{"formula": "monoclinic CsFeO(SeO3)", "sg": "P21", "xc": "DFT (PBE)", "density [g/cm³]": 3.37, "energy above competing phases [meV/atom]": -23, "cohesive energy [eV/atom]": 4.23}
{"formula": "hexagonal TmHg3", "sg": "P63/mmc", "xc": "DFT (r2SCAN)", "remark": "4f levels left out", "computed band gap [eV]": 0.00}
{"formula": "tetragonal CsKH2", "sg": "I41/amd", "case": "start: HSE06", "xc": "GW (G₀W₀@HSE06)", "computed band gap [eV]": 5.45}
{"formula": "trigonal I", "sg": "P3121", "xc": "DFT (PBE)", "computed least direct gap [eV]": 1.20, "measured": "I (Cmce): band gap = 1.3 eV"}
{"formula": "cubic KAg", "sg": "Pm-3m", "xc": "DFT (PBE)", "formation energy [eV/atom]": 0.09}
{"formula": "orthorhombic Na2CrO3", "sg": "Fddd", "xc": "DFT (r2SCAN)", "volume [Å³/atom]": 10.3}
{"formula": "trigonal Co(OH)2", "sg": "P-3m1", "xc": "DFT (r2SCAN)", "density [g/cm³]": 3.86, "energy above competing phases [meV/atom]": 50, "cohesive energy [eV/atom]": 4.07, "measured": "density = 3.81 g/cm³ (β, C6 type)"}
{"formula": "tetragonal CsNaZnCl4", "sg": "I-4", "xc": "r²SCANh", "magnetic moment [μB/atom]": 0.00}
{"formula": "CuCr2Se3Cl", "sg": "Ima2", "xc": "DFT (r2SCAN)", "density [g/cm³]": 5.17, "energy above competing phases [meV/atom]": 17, "cohesive energy [eV/atom]": 3.66}
{"formula": "tetragonal Ta2B", "sg": "I4/mcm", "xc": "DFT (PBE)", "density [g/cm³]": 15.02, "energy above competing phases [meV/atom]": 32, "cohesive energy [eV/atom]": 8.04, "states at Fermi level [per eV per atom]": 0.49, "measured": "density = 15.21 g/cm³ (tetragonal, theoretical density from lattice)"}
{"formula": "orthorhombic La2CuZn5", "sg": "Amm2", "xc": "DFT (PBE)", "density [g/cm³]": 6.94, "cohesive energy [eV/atom]": 2.50, "states at Fermi level [per eV per atom]": 0.63}
{"formula": "orthorhombic YPtHg", "sg": "Pnma", "xc": "DFT (r2SCAN)", "bulk modulus [GPa]": 106}
{"formula": "rhombohedral TlTaCl6", "sg": "R-3", "xc": "DFT (PBE)", "volume [Å³/atom]": 33.4}
{"formula": "cubic Sr2CrReO6", "sg": "Fm-3m", "xc": "DFT (r2SCAN)", "magnetic moment [μB/atom]": 0.10, "measured": "Sr2CrReO6 (Fm-3m): saturation moment per atom = 0.129 μB (film, magnetometry)"}
{"formula": "Cs2PdI2Br4", "sg": "Imm2", "xc": "HSEsol", "magnetic moment [μB/atom]": 0.00}
{"formula": "GeCl2", "sg": "Pnma", "xc": "rev-vdW-DF2", "magnetic moment [μB/atom]": 0.00}
{"formula": "triclinic H2Cl2O5", "sg": "P1", "xc": "r²SCAN+D4", "computed band gap [eV]": 3.90}
{"formula": "hexagonal BaAgSb", "sg": "P63/mmc", "xc": "DFT (r2SCAN)", "shear modulus [GPa]": 29, "Young's modulus [GPa]": 70}
{"formula": "tetragonal PdPb5Bi4", "sg": "I4/m", "xc": "DFT (PBE)", "computed band gap [eV]": 0.00}
{"formula": "MoSi2N4", "sg": "P63/mmc", "xc": "r²SCAN+rVV10", "magnetic moment [μB/atom]": 0.00}
{"formula": "orthorhombic CaY2Se4", "sg": "Cmmm", "xc": "r²SCAN+rVV10", "density [g/cm³]": 4.67, "cohesive energy [eV/atom]": 5.22, "measured": "CaY2Se4 (Yb3Se4 type): density = 4.47 g/cm³ (X-ray)"}
{"formula": "KPaF6", "sg": "Cmme", "xc": "DFT (r2SCAN)", "volume [Å³/atom]": 16.8}
{"formula": "K3Ni4Co2Te6", "sg": "Immm", "case": "j: 0.44, double counting: fixed, kelvin: 600", "xc": "PBEsol+DMFT at 600 K with J = 0.44 eV and a fixed double counting", "magnetic ions' share of the states at the poorer edge of the gap by DMFT, taken as 0 if there is no gap or a wide band sets it [%]": 0.0}
{"formula": "orthorhombic Ti2NiCu", "sg": "Pmm2", "xc": "DFT (r2SCAN)", "density [g/cm³]": 6.62, "energy above competing phases [meV/atom]": 51, "cohesive energy [eV/atom]": 4.70, "states at Fermi level [per eV per atom]": 0.54}
{"formula": "hexagonal Y5RhSi3", "sg": "P63/mcm", "xc": "DFT (r2SCAN)", "volume [Å³/atom]": 23.5}
{"formula": "CoNi14In7", "sg": "C2/m", "xc": "DFT (PBEsol)", "volume [Å³/atom]": 13.6}
{"formula": "trigonal CaMoO3(SeO3)", "sg": "P3", "xc": "r²SCAN+U", "computed least direct gap [eV]": 3.18}
{"formula": "Na5BiO4", "sg": "P-1", "xc": "DFT (r2SCAN)", "magnetic moment [μB/atom]": 0.00}
{"formula": "wurtzite MnO", "xc": "r²SCAN+U", "computed least direct gap [eV]": 1.12}
{"formula": "tetragonal Ag2BaSiSe4", "sg": "I-42m", "xc": "DFT (r2SCAN)", "computed band gap [eV]": 0.73, "measured": "band gap = 1.83 eV (tetragonal)"}
{"formula": "triclinic NaCl", "sg": "P-1", "xc": "the learned potential PET-MAD, at its own relaxed structure and not DFT's", "volume in a learned potential, at its own relaxed structure [Å³ per atom]": 34.82, "formation energy in a learned potential, at its own relaxed structures [eV per atom]": -2.011, "energy above rivals in a learned potential, at its own relaxed structures [meV per atom]": 92, "measured": "NaCl (Fm-3m): volume = 22.42 Å³/atom (295 K, diffraction), formation enthalpy = -411 kJ/mol, or -2.13 eV/atom (298 K, bomb calorimetry)"}
{"formula": "cubic TmPt3", "sg": "Pm-3m", "xc": "DFT (PBE)", "density [g/cm³]": 18.32, "energy above competing phases [meV/atom]": -186, "states at Fermi level [per eV per atom]": 0.80}